DFT results

We ran PBEsol on tetragonal Ga<sub>2</sub>AlSbAs<sub>2</sub> in I-4m2, No. 119 (remark: doubtful: the gap is so narrow that the bands may be inverted) and found that its harmonic mean of the directional hole effective masses is 0.069 m0.
We ran PBE on a two-dimensional crystal of tin(II) selenide (SnSe) (using the GeSe cell parameters) (remark: doubtful) and found that its average of the 3 shortest interatomic distances from the Sn site is 2.875 angstrom.
When trigonal NbMo<sub>3</sub>C<sub>2</sub>N<sub>2</sub> in P3m1, No. 156 (uniaxial strain ∥ [11-20]: -1.6%) is calculated with PBEsol, the DOS within ~0.2 eV of E<sub>F</sub> is 0.330 states/eV per atom, the elastic strain energy is 4.533 meV atom⁻¹ and the uniaxial stress (tension positive) is -8.712 GPa.
When FeSi-type RuSi in P213 (+1.5% biaxial strain in the (001) plane) is calculated with r2SCAN, the volume per atom is 13.2 Å³ per atom.
When hexagonal Ti<sub>6</sub>GaAs in P-6m2, No. 187 (+2% (0001) biaxial strain, out-of-plane dimension fixed) is calculated with SevenNet-l3i5 (machine-learned potential), the elastic strain energy is 11.05 meV atom⁻¹ and the average in-plane normal stress (+ tensile, − compressive) is 5.157 GPa.
When V2MnFe in P4/mmm is calculated with LDA, the DOS within ~0.2 eV of E<sub>F</sub> is 1.007 states/eV per atom, the avg. Fermi velocity v<sub>F</sub> is 2.303 10⁵ m/s, the spin polarisation of the electronic states near the Fermi level is 39.89 % and the largest single-site spin moment (m<sub>max</sub>) is 0.575 μB.
When YNbO4 (C2/c) is measured, the band gap is 4.56 eV (monoclinic fergusonite, powder, 300 K, diffuse reflectance). When fergusonite YNbO4 in C2/c is calculated with PBEsol, the calculated smallest direct gap is 3.746 eV.
When orthorhombic ordered SnZr<sub>0.5</sub>Ti<sub>0.5</sub>O<sub>3</sub> in Pmm2, No. 25 (uniaxial [010] strain of +3%, laterally clamped) is calculated with PBEsol, the conduction-band effective mass is 0.33 m0.
In the lab, NaBiTi2O6 (alloy, R3c) at ambient pressure shows a band gap of 3.26 eV (diffuse reflectance). We ran GLLB-SC on tetragonal NBT (NaBiTi<sub>2</sub>O<sub>6</sub>) in P4mm, No. 99 (pressure: 2 GPa) and found that its calculated smallest direct gap is 4.505 eV.
We ran SevenNet-l3i5 (machine-learned potential) on KScSn2O6 in Amm2 and found that its volume per atom is 13.7 Å³ per atom.
We ran GFN1-xTB (tight binding) on a two-dimensional crystal of ordered MoS<sub>1.5</sub>Se<sub>0.5</sub> (biaxial in-plane strain ε = +2%) and found that its conduction-band effective mass is 0.53 m0.
When hexagonal gallium(II) sulfide (input structure in space group P63/mmc) is calculated with r2SCAN+D3(BJ), the relative energy E<sub>rel</sub> (reference: P-6m2 structure) is -0.14 meV atom⁻¹.